formula & symmetry & system & experiment & method & remark & result \\
\hline
monoclinic YScGa$_{4}$N$_{6}$ & #8 & -0.8% biaxial strain in the (100) plane & - & B3LYP & - & theoretical electronic band gap 4.4 eV \\
orthorhombic HfZrTi$_{2}$O$_{8}$ & #35 & - & - & GGA-PBE & - & volume per atom 12 Å^3/atom \\
rhombohedral Bi$_{2}$RuFeO$_{6}$ & #146 & - & - & CHGNet 0.3.0 (machine-learned potential) & - & volume per atom 13 Å^3/atom \\
tetragonal CoNi$_{3}$Al$_{4}$ & #123 & at 6 GPa & - & MEAM (force field) & - & volume per atom 11 Å^3/atom \\
orthorhombic WCoSi & #38 & - & - & GGA-PBE & - & longest Co–neighbour distance in the first coordination sphere 2.786 Å \\
γ′-Fe$_{4}$C & #221 & +2.4% uniaxial strain along [110] & - & GGA-PBE & - & density of states within about 0.2 eV of the Fermi energy 1.015 states/eV per atom; spin polarisation of the electronic states near the Fermi level -67.82 %; largest single-site spin moment (m$_{max}$) 2.797 μB; elastic strain energy 1.805 meV atom⁻¹; uniaxial tensile stress (negative in compression) 2.631 GPa \\
orthorhombic NaInS$_{2}$ & #33 & - & NaInS2 (rhombohedral layered, R-3m): highest zone-centre phonon 293 cm⁻¹ (film, 300 K, Raman) & SevenNet-l3i5 (machine-learned potential) & without LO-TO splitting & ω$_{max}$(Γ) 324 cm⁻¹ \\
rhombohedral CrFe$_{3}$ & #166 & - & - & r²SCAN & not the ground state; doubtful & density of states within about 0.2 eV of the Fermi energy 1.024 states/eV per atom; mean Fermi velocity ⟨v$_{F}$⟩ 2.689 10⁵ m/s; spin polarisation of the electronic states near the Fermi level -26.18 %; largest single-site spin moment (m$_{max}$) 2.694 μB \\
Pd2Ni2GeSi3 & Pm & -3.6% biaxial strain in the (010) plane, other dimensions held & - & r²SCAN & - & density of states within about 0.2 eV of the Fermi energy 0.235 states/eV per atom \\
tetragonal PbHgSe$_{2}$ & #115 & - & - & GGA-PBE & doubtful: the cell is unstable against strain in DFT & elastic tensor component C$_{11}$ 44.64 GPa; elastic tensor component C$_{12}$ 26.33 GPa; elastic tensor component C$_{13}$ 32.77 GPa; elastic tensor component C$_{33}$ 44.19 GPa; elastic tensor component C$_{44}$ -15.60 GPa \\
monoclinic Nb$_{2}$Sn$_{2}$S$_{5}$Se$_{3}$ & #8 & - & - & rev-vdW-DF2 & - & volume per atom 23 Å^3/atom \\
trigonal Ga$_{2}$AlP$_{3}$ & #156 & +1.2% uniaxial strain along [1-100] & - & PET-OMat-S (machine-learned potential) & - & elastic strain energy 1.147 meV atom⁻¹; uniaxial tensile stress (negative in compression) 1.482 GPa \\
Mo3 Re1 S8 & Pmm2 & under biaxial strain of -4.5% in the (010) plane, other dimensions fixed & - & PBE+D3(BJ) & doubtful: the average over energy may be far from the value at the Fermi level itself, and can even change the other way & density of states within about 0.4 eV of the Fermi energy 0.217 states/eV per atom \\
tetragonal Sr$_{2}$RuNbO$_{6}$ & #123 & at 3 GPa & - & MACE-MPA-0 (machine-learned potential) & - & volume per atom 13 Å^3/atom \\
In2SeS & Pm & -1% uniaxial strain along [100] & - & MACE-MPA-0+D3(BJ) (machine-learned potential) & - & volume per atom 28 Å^3/atom \\
trigonal Ge$_{5}$Si$_{7}$ & #156 & -1.5% biaxial strain in the (10-10) plane, other dimensions held & - & HSE & - & theoretical minimum direct band gap 0.913 eV \\